DFT results

orthorhombic As3 Mg2 Nb1 Ni3 in Imm2 by r²SCAN → atomic volume 15.6 Å³/atom
orthorhombic gadolinium ferrite by GGA-PBE → atomic volume 11.7 Å³/atom [experiment: volume 11.50 Å³/atom (diffraction)]